DFT results

| crystal | symmetry | system | theory | remark | V/N [Å^3/atom] | experimental value |
|---|---|---|---|---|---|---|
| Hf$_{4}$S$_{2}$Se$_{5}$Te | P3m1 | - | rev-vdW-DF2 | - | 24.7 | - |
| Y2Ir3Ga | R-3m | - | LDA+U | - | 17.1 | - |
| HfSnPb | C2/m | SL with (m, n) = (2, 2) | PET-MAD-S 1.6 (machine-learned potential) | - | 23.9 | - |
| Ir$_{2}$Ni$_{4}$Al$_{2}$C | P4/mmm | - | SCAN+rVV10 | - | 11.4 | - |
| ZnSiSbAs | I2$_{1}$2$_{1}$2$_{1}$ | SL with (m, n) = (1, 1) | PET-OMat-S (machine-learned potential) | - | 25.2 | - |
| Ir$_{3}$SiGe | P2/m | SL with (m, n) = (1, 1) | DFT-r2SCAN | - | 14.8 | - |
| B2 PdCu | - | - | SevenNet-0 (machine-learned potential) | - | 13.7 | volume = 13.34 Å³/atom (diffraction) |
| ZrCuGa | P63/mmc | - | DFT-PBEsol | - | 16.1 | - |
| W$_{2}$RuAg | P4/mmm | - | PET-MAD-S 1.6 (machine-learned potential) | - | 15.2 | - |
| B19 WIr | - | - | LAK | - | 15.1 | volume = 14.78 Å³/atom (diffraction) |
| Rb2MnBr2Cl2 | I4/mmm | 1 + 1 superlattice | DFT-r2SCAN | not the ground state | 31.2 | - |
| TaCo$_{4}$Cu | F-43m | - | DFT-r2SCAN | - | 12.1 | - |
| L12 TiIr3 | Pm-3m | - | DFT-PBEsol | - | 14.1 | volume = 14.21 Å³/atom (diffraction) |
| BaCa2Mg | P4mm | - | MACE-MPA-0 (machine-learned potential) | - | 41.9 | - |
| HfZrTi$_{2}$Ge$_{8}$ | Pmm2 | SL with (m, n) = (1, 1) | DFT-r2SCAN | - | 17.0 | - |
| BaCuSb | P6$_{3}$/mmc | - | WC | - | 28.2 | - |